Computed values

r2SCAN+rVV10 gives Gd(NO3)3 in P2_1/c a maximum spin moment within an atomic sphere of 6.89 Bohr magnetons, an average spin splitting in the highest 1 eV of occupied states of 0.007 eV, a mean spin-splitting energy over the first 1 eV of the unoccupied bands of 0.007 eV and an energy of the most stable non-altermagnetic spin configuration with respect to the most stable altermagnetic one of 0.0 meV per magnetic atom.
r2SCAN+rVV10 predicts that KYbSe2 in R-3m has a B/G of 1.73, a longitudinal sound velocity v_L of 3.58 km s⁻¹, a transverse speed of sound of 2.05 km s⁻¹, a mean sound velocity v_m of 2.27 km s⁻¹, a Debye characteristic temperature of 223 K and a minimum phonon thermal conductivity of 0.46 W/(m·K).
r2SCAN+rVV10 gives Bi2GeTe4 in R-3m a B/G of 1.46, a longitudinal sound velocity v_L of 2.91 km s⁻¹, a transverse speed of sound of 1.74 km s⁻¹, a mean sound velocity v_m of 1.93 km s⁻¹, a Debye characteristic temperature of 180 K and a minimum phonon thermal conductivity of 0.35 W/(m·K).
r2SCAN with spin–orbit coupling gives C12H11N3O2 in P-1 a magnitude of the valence-band spin splitting of 0.00 meV, a valence-band linear Rashba/Dresselhaus spin-splitting coefficient of 0.00 eV Å, a conduction-band spin splitting of 0.00 meV and a conduction-band spin-splitting constant α of 0.00 eV Å.
r2SCAN+rVV10 predicts that SrAg2AlSe4 in I222 has an optical reflectivity R at 450 nm of 24 %, an optical reflectivity R at 550 nm of 18 %, an optical reflectivity R at 633 nm of 16 % and an optical reflectivity R at 650 nm of 16 %.
HSE06 hybrid DFT predicts that K5LiBr6 in C2/m has a computed electronic band gap of 5.58 eV.
r2SCAN+rVV10 predicts that C11H7ClO3 in P-1 has an atomic volume of 10.0 Å3/atom. Experimentally, C11H7ClO3 (P-1) has a volume of 10.48 Å³/atom (100 K, diffraction).
r2SCAN+rVV10 predicts that Cs5H3Br2 in C2/m has an effective hole mass along a direction tilted 9° from the normal to the b–c plane of 4.1 mₑ and a m*_h,b of 4.4 mₑ.
r2SCAN meta-GGA gives VMoPd4 in Pmmm a Pd–Pd nearest-neighbor distance of 2.69 Å, a shortest V–Pd bond length of 2.73 Å and a shortest Mo–Pd bond length of 2.74 Å.
r2SCAN meta-GGA predicts that Rb3Gd(PO4)2 in P-3m1 has a width of the fully spin-polarized energy window below the VBM of 0.04 eV and an opposite-spin conduction band edge above the CBM of 0.80 eV.
r2SCAN meta-GGA predicts that HfTaNiP in P2_1/m has an optical reflectivity R at 450 nm of 45 %, an optical reflectivity R at 550 nm of 44 %, an optical reflectivity R at 633 nm of 48 % and an optical reflectivity R at 650 nm of 49 %.
r2SCAN+U gives La2MgCrO6 in C2/m a m*_h,b of 2.2 mₑ, a valence-band hole effective mass at an angle of 5° to c of 4.2 mₑ and an effective hole mass along a direction tilted 5° from the normal to the b–c plane of 8.8 mₑ.
r2SCAN+rVV10 gives KAgPuS3 in Cmcm a centroid of the occupied Pu 5f PDOS (E_VBM = 0) of -1.42 eV, a number of electrons in occupied 3p states per S atom of 4.6 and a centroid of the occupied S 3p PDOS (E_VBM = 0) of -2.42 eV.
r2SCAN meta-GGA predicts that MnInTiSe3 in P21/m has an energy above the hull (EAH) of 86 meV per atom, a cohesive energy of 3.90 eV/atom and a ρ_calc of 5.37 g/cc.
r2SCAN meta-GGA predicts that NpRhIr2B2 in Cmmm has an ε_2 at 3 eV excluding the intraband (Drude) term of 16 and an ε_2 at 5 eV excluding the intraband (Drude) term of 8.9.
r2SCAN meta-GGA predicts that TiCr2 in Fd-3m has a mean net atomic charge of Ti from Bader analysis of 1.28 e and a mean net atomic charge of Cr from Bader analysis of -0.64 e.
r2SCAN meta-GGA predicts that Sc5NS4 in I4/m has a mean net atomic charge of Sc from Bader analysis of 1.65 e, a mean net atomic charge of N from Bader analysis of -2.03 e and a mean net atomic charge of S from Bader analysis of -1.55 e.
r2SCAN meta-GGA predicts that YScAu6 in C2/m has a mean net atomic charge of Y from Bader analysis of 1.85 e, a mean net atomic charge of Sc from Bader analysis of 1.73 e and a mean net atomic charge of Au from Bader analysis of -0.60 e.
HSE06 hybrid DFT gives CsCuCdO2 in P2/c a computed electronic band gap of 2.81 eV.
r2SCAN meta-GGA predicts that Er4Pt9Al24 in P-1 has a mean net atomic charge of Er from Bader analysis of 1.48 e, a mean net atomic charge of Pt from Bader analysis of -4.65 e and a mean net atomic charge of Al from Bader analysis of 1.52 e.
r2SCAN meta-GGA predicts that ScRh3 in I4/mmm has a number of electrons in occupied 3d states per Sc atom of 1.8, an occupied Sc 3d band centre relative to E_F of -2.58 eV, a number of electrons in occupied 4d states per Rh atom of 8.3 and an occupied Rh 4d band centre relative to E_F of -2.56 eV.
r2SCAN meta-GGA predicts that SrMg2Ag3 in Cmcm has a DOS at the Fermi level of 0.43 per eV per atom.
r2SCAN meta-GGA gives VSn in P6/mmm a computed electronic band gap of 0.00 eV.
r2SCAN+rVV10 gives K4SnSiSe6 in P1 an energy above the hull (EAH) of 9 meV per atom, a cohesive energy of 3.43 eV/atom, a ρ_calc of 3.43 g/cc and a heat of formation with spin-orbit effects included of -1.081 eV/atom.